vdW-DF3-opt2 predicts that MnS2 (P21/m, #11) has a volume per atom of 16.5 Å^3/atom. Experimentally, MnS2 (Pa-3) has a volume of 18.76 Å³/atom (diffraction).

r2SCAN+U gives Ca4Cu2Fe2O9 (Pmc21, #26) a volume per atom of 11.9 Å^3/atom.

r2SCAN+U predicts that La2TbTiO6 (P21/c) has a volume per atom of 14.0 Å^3/atom.

r2SCAN+rVV10 gives CrP4Sn3 (P-3, #147) a volume per atom of 21.3 Å^3/atom.

GGA-PBEsol gives Fe2Ge2La (I4/mmm, #139) a volume per atom of 16.7 Å^3/atom.

r2SCAN+rVV10 gives Cu2Ni3S4 (P321, #150) a volume per atom of 14.1 Å^3/atom.

r²SCAN predicts that GeRu3Sc (P21/m, #11) has a volume per atom of 15.2 Å^3/atom.

r2SCAN+U predicts that Cl4NiPd (P2/m, #10) has a volume per atom of 22.2 Å^3/atom.

r²SCAN gives ScRhB (P2/m) a volume per atom of 12.9 Å^3/atom.

r2SCAN+rVV10 predicts that BiCuInSe4 (R-3m) has a volume per atom of 24.9 Å^3/atom.

r²SCAN gives C3In5 (P-3m1, #164) a volume per atom of 22.9 Å^3/atom.

r²SCAN predicts that Al6Fe2LiPd3 (P4mm, #99) has a volume per atom of 13.3 Å^3/atom.